Simulation summary

crystal, symmetry, method, average volume per atom [Å³/atom], lab value
orthorhombic ZrSiO4, Pmc2_1, MACE-MPA-0 (machine-learned potential), 11, ZrSiO4 (I41/amd): volume 10.99 Å³/atom (diffraction)